Relaxed structures from a DFT study of interstitial Au in TeO2 (P41212)

They can include metastable forms and reference structures, such as a clean host or a free molecule. Learned potentials proposed many of the starting structures, and made any amorphous part.

A periodic cell (AuO32Te16, charge +3), relaxed in r2SCAN with forces of up to 0.31 eV/Å left:
49
Lattice="-9.6885 0 0 0 -9.6885 0 -4.8443 -4.8443 7.7035" pbc="T T T"
Au -4.715 -6.834 0.27
O -3.039 -1.172 0.506
O -7.952 -5.906 0.555
O -7.983 -1.043 0.553
O -3.105 -5.938 0.975
O -4.141 -8.558 1.1
O -4.349 -3.402 1.34
O -9.15 -8.322 1.415
O -9.072 -3.476 1.35
Te -7.525 -7.121 1.943
Te -7.468 -2.264 1.886
Te -2.516 -2.305 1.978
Te -2.199 -7.131 2.209
O -10.944 -10.459 2.431
O -6.108 -10.371 2.381
O -6.042 -5.638 2.476
O -10.847 -5.546 2.507
O -8.517 -11.477 3.404
O -3.674 -11.475 3.353
O -8.532 -6.565 3.443
O -3.479 -6.739 3.571
Te -9.798 -9.907 3.843
Te -5.032 -9.822 3.804
Te -4.959 -4.961 3.827
Te -9.75 -4.931 4.001
O -11.428 -8.469 4.284
O -6.573 -8.519 4.312
O -6.539 -3.749 4.306
O -11.449 -3.63 4.327
O -5.585 -10.977 5.212
O -10.436 -10.893 5.307
O -10.489 -6.084 5.285
O -5.393 -6.111 5.276
Te -12.22 -7.366 5.586
Te -7.062 -12.263 5.683
Te -12.111 -12.224 5.701
Te -7.014 -7.3 5.686
O -13.363 -9.016 6.147
O -8.547 -4.411 6.103
O -8.508 -8.87 6.16
O -13.292 -4.13 6.262
O -11.091 -7.991 7.142
O -10.982 -12.848 7.158
O -6.058 -12.794 7.16
O -6.04 -7.959 7.152
Te -9.695 -9.167 7.528
Te -9.504 -5.102 7.567
Te -14.415 -14.361 7.7
Te -14.418 -9.494 7.668

A periodic cell (AuO32Te16, charge +1), relaxed in r2SCAN with forces of up to 0.27 eV/Å left:
49
Lattice="-9.6885 0 0 0 -9.6885 0 -4.8443 -4.8443 7.7035" pbc="T T T"
Te -9.536 -4.771 0.013
Te -4.7 -4.677 0.013
Au -7.114 -0.079 0.014
Te -4.36 -0.037 0.024
O -7.866 -5.978 0.473
O -2.827 -1.136 0.504
O -3.178 -5.975 0.59
O -8.258 -1.505 0.803
O -4.139 -8.462 1.383
O -9.236 -8.175 1.389
O -4.147 -3.478 1.358
O -9.05 -3.788 1.574
Te -7.458 -7.074 1.95
Te -2.561 -7.09 1.973
Te -2.475 -2.366 2.001
Te -7.426 -2.564 2.118
O -11.037 -5.483 2.445
O -10.9 -10.465 2.51
O -6.211 -10.521 2.522
O -6.133 -5.553 2.477
O -3.689 -11.414 3.284
O -3.715 -6.649 3.403
O -8.575 -6.501 3.355
O -8.511 -11.668 3.552
Te -5.059 -9.842 3.828
Te -9.894 -4.956 3.847
Te -9.792 -9.861 3.886
Te -4.974 -5.017 3.878
O -11.592 -3.547 4.189
O -6.612 -8.502 4.318
O -11.388 -8.605 4.37
O -6.578 -3.647 4.378
O -10.445 -6.106 5.222
O -10.31 -10.956 5.33
O -5.593 -10.91 5.291
O -5.519 -6.094 5.317
Te -12.067 -12.069 5.61
Te -7.244 -12.149 5.679
Te -11.971 -7.455 5.761
Te -7.102 -7.446 5.803
O -4.004 -13.388 6.031
O -8.351 -4.194 6.212
O -13.253 -9.035 6.32
O -8.41 -9.045 6.272
O -11.026 -12.968 6.922
O -5.976 -8.034 7.193
O -10.82 -7.921 7.172
O -6.25 -12.635 7.268
Te -4.945 -14.038 7.586

A periodic cell (AuO32Te16, charge -1), relaxed in r2SCAN with forces of up to 0.32 eV/Å left:
49
Lattice="-9.6885 0 0 0 -9.6885 0 -4.8443 -4.8443 7.7035" pbc="T T T"
Te -9.562 -9.556 0.026
Te -9.636 -4.647 0.068
Te -4.317 -4.183 0.137
O -2.777 -5.899 0.509
O -7.923 -1.125 0.534
O -3.258 -1.32 0.621
O -8.177 -5.925 0.715
O -4.111 -8.406 1.268
O -8.988 -8.42 1.386
O -9.17 -3.409 1.438
Te -2.499 -7.107 1.907
Te -7.413 -2.281 1.944
Te -7.423 -7.076 1.984
O -4.463 -3.735 2.058
Te -2.395 -2.189 2.095
O -10.928 -10.4 2.27
O -5.91 -10.463 2.393
O -10.875 -5.589 2.496
O -6.386 -5.473 2.668
O -3.774 -6.577 3.191
O -8.367 -11.3 3.404
O -8.589 -6.697 3.457
O -3.481 -11.342 3.562
Te -4.979 -4.92 3.779
Te -4.958 -9.778 3.86
Te -9.815 -5.015 3.923
Te -9.704 -9.741 3.998
O -6.52 -8.429 4.109
O -11.592 -3.827 4.257
O -6.518 -3.547 4.378
O -11.431 -8.558 4.537
O -10.461 -11.197 4.919
O -5.573 -10.806 5.314
O -5.637 -6.135 5.26
O -10.349 -6.086 5.356
Te -12.123 -12.326 5.616
O -8.64 -9.242 5.59
Te -7.126 -7.374 5.579
Te -7.133 -12.23 5.826
Te -11.993 -7.404 5.893
O -13.356 -4.202 6.24
O -8.328 -4.277 6.288
O -13.243 -8.953 6.436
O -10.961 -13.063 6.973
O -6.15 -8.096 7.027
O -5.989 -12.784 7.221
O -10.841 -7.796 7.348
Au -10.299 -11.171 7.587
Te -9.475 -4.845 7.696

A periodic cell (AuO32Te16, atomic moments summing to 0.8 μB), relaxed in r2SCAN with forces of up to 0.35 eV/Å left:
49
Lattice="-9.6885 0 0 0 -9.6885 0 -4.8443 -4.8443 7.7035" pbc="T T T"
Te -4.646 -9.67 0.011
Te -9.59 -9.567 0.033
Te -9.595 -4.674 0.032
Te -4.297 -4.031 0.092
O -2.962 -5.961 0.535
O -8.007 -5.945 0.6
O -7.956 -1.104 0.574
O -3.237 -1.277 0.662
O -4.166 -8.379 1.302
O -9.049 -8.38 1.373
O -9.143 -3.465 1.417
Te -2.512 -7.14 1.928
Te -7.443 -7.131 1.959
O -4.41 -3.642 2.01
Te -7.424 -2.275 1.963
Te -2.42 -2.199 2.136
O -5.941 -10.469 2.4
O -10.929 -10.395 2.388
O -10.902 -5.577 2.449
O -6.258 -5.559 2.577
O -3.696 -6.613 3.296
O -8.418 -11.358 3.432
O -8.584 -6.655 3.399
O -3.495 -11.357 3.605
Te -4.975 -4.978 3.805
Te -4.961 -9.794 3.858
Te -9.832 -5.014 3.879
Te -9.727 -9.745 4.001
O -6.527 -8.43 4.088
O -11.579 -3.784 4.265
O -6.545 -3.635 4.369
O -11.422 -8.54 4.494
O -10.462 -11.097 5.099
O -5.577 -10.84 5.297
O -5.562 -6.168 5.259
O -10.37 -6.092 5.313
O -8.626 -9.121 5.611
Te -7.12 -7.397 5.566
Te -12.167 -12.361 5.659
Te -7.133 -12.26 5.794
Te -11.992 -7.384 5.848
O -13.347 -4.249 6.249
O -8.356 -4.257 6.309
O -13.245 -8.954 6.379
O -10.961 -13.007 7.023
O -6.168 -8.157 7.02
O -5.988 -12.792 7.193
O -10.847 -7.808 7.325
Au -10.205 -11.079 7.559

A periodic cell (AuO32Te16, charge +2, atomic moments summing to 0.9 μB), relaxed in r2SCAN with forces of up to 0.36 eV/Å left:
49
Lattice="-9.6885 0 0 0 -9.6885 0 -4.8443 -4.8443 7.7035" pbc="T T T"
Te -4.71 -4.706 0.024
Te -0.295 -9.391 0.068
Te -4.326 -0.057 0.07
O -7.966 -6.029 0.512
O -2.93 -1.296 0.52
O -3.178 -5.998 0.568
O -8.17 -1.321 0.626
O -4.047 -8.514 1.436
O -4.187 -3.561 1.447
O -9.246 -8.432 1.515
O -9.063 -3.656 1.47
Te -7.472 -7.075 1.982
Te -2.544 -7.052 1.991
Te -7.468 -2.446 2.017
Te -2.529 -2.457 2.055
O -6.161 -10.461 2.428
O -10.951 -10.454 2.456
O -6.176 -5.552 2.482
O -11.048 -5.415 2.455
O -8.54 -11.518 3.439
O -3.683 -11.429 3.351
O -3.753 -6.63 3.378
O -8.633 -6.533 3.359
Te -9.821 -9.776 3.779
Te -5.073 -9.82 3.816
Te -5.015 -5.031 3.886
Te -9.882 -4.948 3.865
O -11.58 -3.531 4.237
O -11.43 -8.537 4.305
O -6.654 -8.519 4.292
O -6.601 -3.632 4.345
O -10.467 -6.068 5.238
O -10.395 -10.861 5.252
O -5.611 -10.923 5.261
O -5.586 -6.106 5.307
Te -11.973 -11.963 5.596
Te -7.202 -12.17 5.699
Te -11.997 -7.471 5.762
Te -7.149 -7.464 5.785
O -13.227 -9.091 6.292
O -8.409 -9.072 6.301
O -8.25 -4.276 6.278
O -13.502 -4.103 6.458
O -10.83 -12.753 6.898
O -5.969 -8.017 7.144
O -6.117 -12.628 7.229
O -10.82 -7.929 7.161
Au -11.763 -14.421 7.593
Te -14.412 -9.581 7.689

A periodic cell (AuO32Te16, charge -3), relaxed in r2SCAN with forces of up to 0.22 eV/Å left:
49
Lattice="-9.6885 0 0 0 -9.6885 0 -4.8443 -4.8443 7.7035" pbc="T T T"
Te -4.417 -4.208 0.047
Au -5.359 -6.744 0.109
Te -9.635 -4.687 0.074
Te -4.641 -9.357 0.154
O -3.006 -6.266 0.585
O -7.913 -1.192 0.57
O -3.549 -1.352 0.718
O -8.174 -5.899 0.783
O -8.976 -8.496 1.405
O -9.202 -3.408 1.405
O -4.003 -8.629 1.856
O -4.512 -3.7 1.986
Te -7.435 -2.286 2.006
Te -2.424 -7.173 2.121
Te -7.444 -7.105 2.056
Te -2.635 -2.304 2.067
O -11.042 -10.487 2.371
O -10.931 -5.553 2.363
O -6.051 -10.424 2.452
O -6.241 -5.55 2.652
O -8.515 -11.319 3.393
O -3.602 -6.509 3.446
O -8.6 -6.685 3.46
O -3.654 -11.368 3.571
Te -9.823 -9.703 3.798
Te -4.934 -9.793 3.854
Te -5.002 -4.908 3.899
Te -10.034 -4.819 3.918
O -11.665 -3.617 3.922
O -6.494 -8.286 4.058
O -6.65 -3.605 4.415
O -11.563 -8.563 4.461
O -10.442 -10.897 5.072
O -10.554 -6.166 5.134
O -5.73 -10.763 5.27
O -5.583 -6.049 5.324
O -8.625 -9.038 5.49
Te -7.274 -7.438 5.562
Te -11.732 -12.29 5.776
Te -12.041 -7.387 5.842
O -10.167 -3.734 5.751
Te -7.064 -12.234 5.926
O -12.905 -4.3 6.423
O -13.226 -9.033 6.453
O -7.85 -13.893 6.913
O -6.18 -8.166 6.927
O -5.554 -12.655 6.989
O -10.827 -7.819 7.258
Te -14.293 -14.387 7.635

A periodic cell (AuO32Te16, charge -2, atomic moments summing to 0.7 μB), relaxed in r2SCAN with forces of up to 0.18 eV/Å left:
49
Lattice="-9.6885 0 0 0 -9.6885 0 -4.8443 -4.8443 7.7035" pbc="T T T"
Te -4.461 -4.293 -0.001
Te -9.659 -4.658 0.086
Te -4.534 -9.505 0.162
Au -5.396 -6.835 0.177
O -7.897 -1.175 0.548
O -3.018 -6.246 0.583
O -3.523 -1.442 0.665
O -8.188 -5.86 0.783
O -8.978 -8.486 1.417
O -9.217 -3.37 1.408
O -3.95 -8.657 1.791
O -4.438 -3.743 1.895
Te -7.452 -2.273 1.994
Te -7.477 -7.083 2.05
Te -2.392 -7.139 2.11
Te -2.589 -2.336 2.107
O -11.048 -10.47 2.385
O -6.039 -10.413 2.419
O -10.947 -5.508 2.4
O -6.236 -5.543 2.656
O -8.51 -11.291 3.393
O -3.615 -6.546 3.428
O -3.673 -11.389 3.538
O -8.622 -6.658 3.461
Te -4.958 -9.79 3.845
Te -9.839 -9.696 3.8
Te -4.976 -4.933 3.892
O -11.652 -3.569 3.934
Te -10.016 -4.811 3.961
O -6.513 -8.296 4.075
O -11.575 -8.558 4.445
O -6.602 -3.615 4.415
O -10.419 -10.871 5.107
O -10.544 -6.156 5.176
O -5.742 -10.761 5.26
O -5.515 -6.067 5.33
O -8.652 -8.937 5.561
Te -7.249 -7.377 5.56
Te -11.748 -12.261 5.778
Te -12.057 -7.396 5.836
O -10.195 -3.709 5.801
Te -7.045 -12.244 5.909
O -13.29 -8.999 6.429
O -12.924 -4.262 6.401
O -7.822 -13.96 6.856
O -5.565 -12.633 7.021
O -6.263 -8.147 6.982
O -10.862 -7.91 7.262
Te -14.288 -14.369 7.633

A periodic cell (AuO32Te16, charge +3), relaxed in r2SCAN with forces of up to 0.30 eV/Å left:
49
Lattice="-9.6885 0 0 0 -9.6885 0 -4.8443 -4.8443 7.7035" pbc="T T T"
Te -9.666 -9.607 0.067
Te -4.623 -9.546 0.065
Te -4.568 -4.827 0.079
Te -9.767 -4.778 0.167
O -8.052 -6.066 0.463
O -2.954 -6.009 0.49
O -8.01 -1.24 0.458
O -3.154 -1.156 0.535
O -8.998 -8.504 1.437
O -4.092 -8.367 1.44
O -4.116 -3.603 1.445
O -8.959 -3.676 1.459
Te -7.31 -7.216 1.758
Te -2.507 -7.172 1.928
Te -7.36 -2.235 1.915
Te -2.586 -2.301 1.95
O -10.716 -5.397 2.196
O -6.072 -5.588 2.314
O -10.923 -10.328 2.404
O -6.097 -10.344 2.37
O -8.52 -11.385 3.321
O -8.393 -6.592 3.256
O -3.572 -6.503 3.301
O -3.667 -11.43 3.367
Te -9.438 -5.007 3.556
Te -9.756 -9.83 3.78
Te -5.071 -5.029 3.815
Te -5.029 -9.874 3.874
O -11.588 -8.726 4.419
O -6.649 -8.674 4.424
O -6.71 -3.827 4.352
O -11.416 -3.575 4.64
O -10.331 -6.189 4.801
O -5.509 -11.106 5.211
O -10.276 -10.97 5.248
O -5.478 -6.251 5.197
Au -11.951 -5.296 5.503
Te -7.121 -12.31 5.759
Te -7.128 -7.486 5.801
Te -11.907 -11.873 5.889
Te -12.099 -7.81 5.932
O -13.478 -9.008 6.313
O -8.443 -9.011 6.315
O -8.468 -4.174 6.289
O -13.39 -4.139 6.307
O -6.024 -12.86 7.212
O -10.951 -12.573 7.348
O -10.919 -8.108 7.308
O -6.07 -7.961 7.322

A periodic cell (AuO32Te16, charge +2, atomic moments summing to 0.9 μB), relaxed in r2SCAN with forces of up to 0.12 eV/Å left:
49
Lattice="-9.6885 0 0 0 -9.6885 0 -4.8443 -4.8443 7.7035" pbc="T T T"
Te -9.524 -9.458 0.006
Te -9.612 -4.729 0.127
O -7.904 -5.99 0.448
O -3.122 -5.885 0.445
O -7.927 -1.181 0.48
O -3.079 -1.094 0.464
O -8.887 -8.408 1.426
O -4.091 -8.346 1.366
O -8.879 -3.563 1.394
O -4.25 -3.499 1.374
Te -7.253 -7.079 1.844
Te -2.599 -7.058 1.832
Te -7.187 -2.34 1.761
Te -2.622 -2.313 1.838
O -10.847 -5.245 2.319
O -10.822 -10.491 2.382
O -6.087 -10.329 2.38
O -6.041 -5.473 2.39
O -8.338 -11.613 3.302
O -3.667 -11.376 3.27
O -3.634 -6.54 3.292
O -8.362 -6.447 3.272
Te -9.579 -10.213 3.732
Te -4.958 -9.844 3.824
Te -9.916 -4.553 3.801
Te -4.939 -4.974 3.855
Au -9.871 -7.634 3.973
O -11.556 -3.589 4.329
O -6.61 -8.62 4.423
O -6.543 -3.78 4.428
O -11.55 -8.557 4.647
O -10.378 -5.861 5.103
O -10.212 -11.118 5.23
O -5.412 -11.027 5.223
O -5.376 -6.197 5.238
Te -12.015 -12.167 5.83
Te -7.035 -12.238 5.759
Te -7.044 -7.392 5.782
Te -12.299 -7.41 5.968
O -13.408 -8.959 6.321
O -8.521 -8.861 6.271
O -13.27 -4.058 6.271
O -8.424 -4.074 6.253
O -10.884 -12.751 7.209
O -5.991 -12.738 7.265
O -6.045 -7.97 7.286
O -11.027 -7.843 7.312
Te -9.495 -14.353 7.664
Te -9.58 -9.506 7.666

A periodic cell (AuO32Te16, charge +1), relaxed in r2SCAN with forces of up to 0.21 eV/Å left:
49
Lattice="-9.6885 0 0 0 -9.6885 0 -4.8443 -4.8443 7.7035" pbc="T T T"
O -7.811 -6.012 0.366
O -3.123 -5.912 0.439
O -3.014 -1.082 0.445
O -7.95 -1.236 0.553
O -8.792 -8.4 1.346
O -4.107 -8.365 1.353
O -8.913 -3.655 1.373
O -4.189 -3.481 1.355
Te -7.181 -7.081 1.801
Te -7.269 -2.438 1.829
Te -2.57 -2.274 1.841
Te -2.6 -7.047 1.864
O -10.782 -10.45 2.431
O -6.045 -5.414 2.381
O -6.212 -10.422 2.519
O -11.096 -5.285 2.45
O -3.68 -11.366 3.238
O -8.319 -6.459 3.173
O -3.744 -6.609 3.283
O -8.474 -2.172 3.341
Te -9.485 -10.237 3.767
Te -4.974 -9.845 3.818
Au -9.864 -7.618 3.798
Te -4.915 -4.972 3.841
Te -10.076 -4.68 3.926
O -11.559 -3.467 4.287
O -6.581 -8.564 4.394
O -6.471 -3.722 4.425
O -11.545 -8.441 4.573
O -5.412 -6.142 5.248
O -10.277 -11.007 5.283
O -5.392 -10.967 5.285
O -10.6 -5.724 5.433
Te -7.032 -12.247 5.781
Te -12.018 -12.126 5.844
Te -7.053 -7.376 5.764
Te -12.196 -7.321 5.94
O -8.398 -4.09 6.245
O -13.334 -8.966 6.275
O -8.471 -8.881 6.257
O -13.24 -4.08 6.258
O -10.848 -12.775 7.168
O -6.008 -7.989 7.225
O -5.97 -12.765 7.259
O -10.969 -7.836 7.293
Te -9.499 -14.361 7.653
Te -14.334 -14.331 7.702
Te -14.405 -9.582 7.702
Te -9.562 -9.471 7.653

A periodic cell (AuO32Te16, atomic moments summing to 0.7 μB), relaxed in r2SCAN with forces of up to 0.26 eV/Å left:
49
Lattice="-9.6885 0 0 0 -9.6885 0 -4.8443 -4.8443 7.7035" pbc="T T T"
Te -9.538 -9.524 0.054
O -7.795 -6.06 0.343
O -3.154 -5.902 0.339
O -3.029 -1.12 0.443
O -7.937 -1.202 0.558
O -4.047 -8.29 1.344
O -8.816 -8.415 1.376
O -8.849 -3.636 1.351
O -4.156 -3.52 1.394
Te -7.131 -7.142 1.742
Te -2.531 -6.953 1.797
Te -7.262 -2.415 1.843
Te -2.549 -2.283 1.847
O -1.413 -5.112 2.199
O -5.944 -5.482 2.307
O -10.771 -10.403 2.432
O -6.15 -10.37 2.485
O -8.19 -6.486 3.142
O -3.646 -11.347 3.242
O -8.441 -11.751 3.323
O -3.583 -6.492 3.292
Te -9.531 -10.184 3.824
Te -4.962 -9.846 3.844
Au -9.833 -7.494 3.779
Te -4.91 -4.985 3.822
Te -10.165 -4.799 3.925
O -11.75 -3.649 4.288
O -6.608 -8.639 4.441
O -6.545 -3.809 4.427
O -11.426 -8.362 4.655
O -10.376 -11.091 5.235
O -5.406 -11.043 5.236
O -5.397 -6.217 5.173
Te -7.085 -12.305 5.766
Te -12.087 -12.207 5.805
Te -7.053 -7.377 5.757
O -10.665 -5.664 5.771
Te -12.124 -7.207 5.994
O -13.301 -8.951 6.275
O -8.539 -8.813 6.261
O -13.325 -4.138 6.294
O -8.415 -4.126 6.273
O -10.894 -12.807 7.14
O -6.014 -7.981 7.229
O -6.009 -12.788 7.259
O -10.991 -7.816 7.403
Te -9.53 -14.357 7.687
Te -14.367 -9.569 7.693
Te -9.588 -9.46 7.665

A periodic cell (AuO32Te16, charge +1), relaxed in r2SCAN with forces of up to 0.23 eV/Å left:
49
Lattice="-9.6885 0 0 0 -9.6885 0 -4.8443 -4.8443 7.7035" pbc="T T T"
Te -9.464 -4.678 0.011
Te -4.74 -9.668 0.098
Te -9.556 -9.783 0.175
O -7.961 -6.064 0.532
O -3.041 -6.06 0.461
O -7.817 -1.201 0.46
O -3.096 -1.216 0.489
O -4.069 -8.487 1.403
O -8.848 -3.56 1.415
O -4.081 -3.63 1.467
O -9.064 -8.6 1.58
Te -7.39 -7.189 1.917
Te -2.478 -7.13 1.902
Te -7.27 -2.287 1.905
Te -2.546 -2.289 1.95
O -6.008 -10.184 2.266
O -6.084 -5.63 2.414
O -10.927 -5.482 2.393
O -10.853 -10.41 2.516
O -8.388 -11.373 3.275
O -3.684 -11.303 3.272
O -8.541 -6.658 3.316
O -3.643 -6.596 3.301
Te -4.915 -9.582 3.686
Te -9.627 -9.768 3.778
Te -9.748 -5.052 3.801
Te -4.961 -5.074 3.825
O -6.563 -8.385 4.235
O -11.314 -8.663 4.439
O -6.757 -3.98 4.397
O -11.317 -3.648 4.4
O -5.673 -10.634 5.045
O -10.336 -6.162 5.198
O -9.94 -11.001 5.282
O -5.356 -6.182 5.291
Te -11.514 -12.05 5.74
Au -4.564 -12.129 5.758
Te -11.871 -7.454 5.771
Te -7.031 -7.369 5.772
Te -7.277 -12.625 5.897
O -8.594 -4.325 6.221
O -13.145 -9.056 6.313
O -8.299 -8.948 6.308
O -13.365 -4.109 6.531
O -10.745 -7.919 7.227
O -5.897 -7.936 7.174
O -10.72 -12.789 7.267
O -6.339 -13.257 7.458
Te -9.435 -9.529 7.689

A periodic cell (AuO32Te16, charge +1), relaxed in r2SCAN with forces of up to 0.27 eV/Å left:
49
Lattice="-9.6885 0 0 0 -9.6885 0 -4.8443 -4.8443 7.7035" pbc="T T T"
Te -9.599 -9.63 0.014
O -3.051 -5.965 0.423
O -7.877 -1.183 0.373
O -3.142 -1.084 0.411
O -7.975 -6.111 0.483
O -8.94 -8.499 1.344
O -4.24 -8.364 1.332
O -8.835 -3.609 1.311
O -4.135 -3.549 1.337
Te -7.275 -7.307 1.756
Te -2.599 -7.17 1.809
Te -7.26 -2.286 1.786
Te -2.605 -2.233 1.824
O -6.073 -10.337 2.371
O -11.03 -10.171 2.377
O -10.782 -5.701 2.399
O -6.177 -5.589 2.407
O -8.42 -11.355 3.156
O -3.682 -6.544 3.212
O -3.692 -11.459 3.27
O -8.414 -7.013 3.305
Te -9.508 -5.449 3.747
Te -4.957 -9.875 3.83
Te -4.998 -5.044 3.778
Au -9.96 -2.867 3.766
Te -10.053 -9.547 3.885
O -11.6 -8.384 4.239
O -6.539 -8.696 4.45
O -6.65 -3.803 4.367
O -11.612 -3.738 4.555
O -5.408 -11.101 5.207
O -5.43 -6.217 5.197
O -10.276 -6.279 5.255
O -10.573 -10.626 5.35
Te -7.095 -12.279 5.732
Te -7.064 -7.454 5.75
Te -12.035 -7.335 5.784
Te -12.25 -12.262 5.893
O -13.306 -8.975 6.199
O -8.451 -8.949 6.241
O -8.537 -4.072 6.228
O -13.406 -4.167 6.26
O -6.075 -12.887 7.21
O -10.935 -7.99 7.164
O -6.002 -7.946 7.242
O -11.028 -12.741 7.262
Te -9.592 -14.377 7.64
Te -9.53 -9.562 7.647
Te -14.374 -9.537 7.657

A periodic cell (AuO64Te32, charge +1), relaxed in r2SCAN with forces of up to 0.13 eV/Å left:
97
Lattice="0 9.6885 -7.7035 9.6885 0 -7.7035 -9.6885 0 -7.7035" pbc="T T T"
O -1.255 9.01 -20.693
O 1.088 7.687 -19.607
Te -0.106 9.468 -19.28
O 4.199 8.373 -17.79
O -0.755 8.468 -17.826
Te -2.304 7.1 -17.353
Te 2.556 7.096 -17.295
O -3.576 5.471 -16.863
O 1.219 5.533 -16.839
O -1.172 6.56 -15.952
O 3.661 6.551 -15.859
Te -0.105 0.527 -15.571
Te -4.696 5.008 -15.409
Te 0.122 5.013 -15.4
Te -4.316 9.636 -15.421
Au -7.108 9.656 -15.385
O -3.116 3.773 -14.851
O 1.808 3.834 -14.902
O -2.853 8.476 -14.878
O 1.751 8.507 -14.928
O 6.615 8.552 -14.944
O -8.179 8.142 -14.668
O 0.423 1.598 -14.099
O 5.528 6.1 -13.984
O -4.163 6.189 -14.042
O 0.614 6.166 -13.989
Te -2.572 2.575 -13.506
Te 2.22 2.644 -13.513
Te 2.27 7.42 -13.481
Te 7.13 7.444 -13.504
Te -2.472 7.306 -13.369
Te -7.439 7.11 -13.276
O 3.578 4.135 -12.988
O 3.564 9.041 -13.049
O -6.113 4.146 -12.932
O -1.278 4.198 -12.927
O -6.197 8.792 -12.861
O -1.27 8.923 -12.919
O -3.685 3.069 -12.068
O 5.991 3.059 -12.101
O -3.666 7.878 -12.054
O 5.986 8.02 -12.11
O 1.167 3.154 -12.038
O 1.182 7.986 -12.047
Te -4.93 4.672 -11.571
Te 4.678 4.686 -11.559
Te 9.477 4.711 -11.569
Te -0.12 4.753 -11.561
Te 4.659 9.572 -11.611
Te -5.034 9.467 -11.545
Te -0.138 9.568 -11.549
O 3.1 1.11 -11.063
O -1.55 1.249 -11.117
O 7.912 6.046 -11.112
O -6.558 5.931 -10.963
O 3.071 5.947 -11.045
O -1.707 6.072 -11.036
O 4.163 3.531 -10.167
O 8.84 3.59 -10.188
O 4.11 8.439 -10.227
O -5.406 3.52 -10.147
O -0.638 3.663 -10.102
O -0.633 8.496 -10.084
Te 7.208 2.345 -9.796
Te -7.177 2.477 -9.847
Te 2.551 2.242 -9.656
Te -2.158 2.305 -9.679
Te -2.256 7.148 -9.576
Te 2.547 7.089 -9.632
O -3.365 0.591 -9.185
O 1.296 0.607 -9.161
O 6.021 0.675 -9.216
O -3.57 5.563 -9.122
O 1.308 5.51 -9.047
O -6.198 1.649 -8.44
O 3.751 6.636 -8.263
O 3.666 1.729 -8.224
O -1.047 1.779 -8.247
O 8.207 1.869 -8.211
O -1.128 6.579 -8.181
Te 0.157 0.107 -7.746
Te 4.964 0.148 -7.743
Te 0.14 4.917 -7.689
Te -4.685 4.994 -7.707
O 1.729 3.624 -7.244
O -3.079 3.657 -7.228
O -4.085 1.205 -6.361
O 0.696 1.205 -6.308
O 5.53 1.292 -6.349
O 0.638 5.886 -6.137
Te 2.253 2.513 -5.807
Te -2.513 2.581 -5.795
O -1.35 4.212 -5.283
O 1.075 3.083 -4.444
O 2.964 1.224 -3.48
O -1.828 1.158 -3.382
O 0.824 1.211 -1.681

A periodic cell (AuO64Te32, charge +1), relaxed in r2SCAN with forces of up to 0.12 eV/Å left:
97
Lattice="0 9.6885 -7.7035 9.6885 0 -7.7035 -9.6885 0 -7.7035" pbc="T T T"
O -1.288 8.931 -20.627
O 1.168 7.95 -19.754
Te -0.144 9.511 -19.238
O -1.748 5.972 -18.693
O 3.917 8.802 -18.07
O -0.646 8.387 -17.802
Te -2.303 7.122 -17.301
Te 2.306 6.746 -17.171
O 0.944 5.388 -16.835
O -3.612 5.548 -16.806
O -1.176 1.791 -15.861
O -6 6.646 -15.874
O -1.243 6.59 -15.826
O 3.236 6.071 -15.647
Te 0.109 0.165 -15.383
Te -4.722 5.024 -15.38
Te -0.062 4.922 -15.252
Te 4.921 4.791 -15.19
O -3.111 3.734 -14.869
O 1.574 3.665 -14.859
O -8.017 8.504 -14.915
O 1.772 8.461 -14.948
O -3.081 8.577 -14.943
O 6.529 8.513 -14.815
O 0.599 6.098 -13.958
O -4.187 6.158 -13.967
O 0.627 1.223 -13.917
O 5.384 6.044 -13.857
Te -2.592 2.584 -13.474
Te 2.206 2.555 -13.466
Te 2.283 7.383 -13.495
Te -7.381 7.481 -13.468
Te -2.622 7.482 -13.488
Te 7.076 7.377 -13.429
O -6.171 9.261 -13.135
O -6.112 4.111 -12.987
O 3.598 8.979 -12.992
O -1.241 9.061 -12.975
O -1.293 4.22 -12.933
O 3.506 4.166 -12.897
O -3.768 8.16 -12.159
O 1.07 3.076 -12.055
O 6.005 3.113 -12.095
O 1.158 8.018 -12.114
O -3.698 3.134 -12.047
O 5.98 7.914 -11.994
Te 4.658 0.151 -11.751
Te -0.048 9.638 -11.664
Te 4.695 9.534 -11.556
Te -5.052 4.625 -11.522
Te -0.107 4.693 -11.533
Te 4.678 4.735 -11.531
Te 9.531 4.679 -11.53
O 3.046 1.373 -11.191
O -1.747 1.157 -11.042
O 3.112 6.038 -11.027
O -1.678 6.073 -10.973
O -6.845 5.687 -10.944
O 8.984 3.492 -10.18
O -0.413 8.464 -10.152
O -5.465 3.447 -10.121
O -0.674 3.609 -10.11
O 4.162 3.617 -10.096
O 4.168 8.432 -10.117
Au -4.691 7.291 -9.651
Te 7.407 2.25 -9.625
Te -7.151 2.263 -9.63
Te -2.278 2.275 -9.626
Te 2.555 2.348 -9.641
Te 2.579 7.159 -9.607
Te -1.904 7.335 -9.62
O -3.608 0.712 -9.163
O 6.156 0.627 -9.076
O -8.454 0.72 -9.08
O 1.284 0.69 -9.149
O 1.343 5.498 -9.099
O -3.786 5.609 -8.894
O 3.71 1.752 -8.273
O -6.055 1.736 -8.193
O -1.157 1.716 -8.208
O -0.987 6.666 -8.141
Te 0.159 0.122 -7.756
Te -4.711 0.17 -7.736
Te 4.967 0.175 -7.694
Te 0.254 4.974 -7.661
O 1.78 3.621 -7.227
O -3.001 3.73 -7.186
O -4.144 1.331 -6.362
O 0.701 1.205 -6.3
O 5.491 1.313 -6.283
O 0.851 6.042 -6.228
Te 2.292 2.522 -5.777
Te -2.513 2.582 -5.763
O -1.269 4.191 -5.27
O 1.136 3.063 -4.399
O -1.731 1.058 -3.274
O 3.044 1.104 -3.332
